L10 CoPt (P4/mmm), no spin
functional: PBE
V/N: 13.0 Å³ per atom
experiment: CoPt (P4/mmm): volume 13.34 Å³/atom (diffraction)

LuNiP (F-43m)
functional: PBEsol
V/N: 16.2 Å³ per atom

half-Heusler VNiAs (F-43m)
functional: PBE
DOS near EF (about ±0.2 eV): 0.937 states/eV per atom
average Fermi velocity: 1.395 10⁵ m/s
spin polarisation near the Fermi level: 80.54 %
max. atomic spin moment ms: 1.657 μB

CaTi2GeO6 (Fm-3m), at 9 GPa
functional: PBEsol
V/N: 10.9 Å³ per atom

NiNbO4 (P2/c)
functional: r2SCAN
ρ: 5.809 g/cm3
mean nearest-neighbour (NN) spacing: 1.888 Å
lattice constant a: 4.524 Å
lattice parameter b: 5.434 Å
c lattice constant: 5.028 Å
β (conventional cell): 94.19 deg

BiSBr, two-dimensional structure, both in-plane lattice constants changed by +0.75%
functional: PBE
lowest ω_opt(Γ) (< 0 if imaginary): -40.47 cm-1

Al4P3As (Cm), -2.4% uniaxial strain along [010]
functional: r2SCAN
average electron effective mass: 0.32 mₑ

PtSSe (P-3m1), P-3m1 ordered phase, 25% dissimilar pairs
functional: PBE+D3(BJ)
V/N: 18.5 Å³ per atom

Ru5Ir3Ag2 (Cmmm)
functional: RPBE
remark: doubtful: it includes the strain energy of another functional's geometry
formation enthalpy: 0.41 eV/atom

Sr3HfZr2O9 (Cmmm)
functional: r2SCAN
formation enthalpy: -3.64 eV/atom

Pt3NiGe2Si2 (Pm), (001) plane strained biaxially by -4.5%
functional: PW91
DOS near EF (about ±0.2 eV): 0.331 states/eV per atom

half-Heusler TiPtSn
functional: PBEsol
remark: without LO-TO splitting
highest optical phonon frequency at Γ: 217 cm-1

Ga2AlPAs2 (I-4m2)
functional: TPSS
V/N: 22.3 Å³ per atom

Li4VReO6 (C2/c)
functional: PBE+U
formation enthalpy: -2.27 eV/atom

CdSnO2 (P4/nmm)
functional: LDA
V/N: 15.3 Å³ per atom

GdYGe2 (Amm2), (100) plane strained biaxially by +0.5%
functional: PBEsol
DOS near EF (about ±0.2 eV): 0.567 states/eV per atom
average Fermi velocity: 4.022 10⁵ m/s
spin polarisation near the Fermi level: -12.67 %
max. atomic spin moment ms: 6.998 μB
elastic strain energy: 0.587 meV atom⁻¹
mean in-plane normal stress in the tension-positive convention: 0.878 GPa

high cristobalite (SiO2), ε = +2.4% along [001], all other strain components zero
functional: PBE
calculated band gap: 5.24 eV
experiment: unstrained SiO2 (hexagonal, P3121): band gap 8.9 eV (direct)

ScGaS3 (P3m1)
functional: HSEsol
calculated smallest valence-to-conduction band gap at the same k-point: 2.270 eV

RbLaAsCl (R3m), (0001) plane strained biaxially by +1%
functional: PBE
calculated smallest valence-to-conduction band gap at the same k-point: 1.911 eV

K3TaNb2O9 (Cm)
functional: PBE
remark: doubtful: it includes the strain energy of another functional's geometry
formation enthalpy: -2.57 eV/atom

Cs2InGaSe4 (I-42m)
functional: PBEsol
formation enthalpy: -0.91 eV/atom

Sc2GaIn3N6 (Cm), (100) plane strained biaxially by -2%
functional: PBEsol
V/N: 11.4 Å³ per atom

Ti2RuNiSi2 (P21/m)
functional: PBE
formation enthalpy: -0.81 eV/atom

Hf2TaC3 (C2/m), C2/m ordered phase, 44% dissimilar pairs
functional: PBEsol
V/N: 11.8 Å³ per atom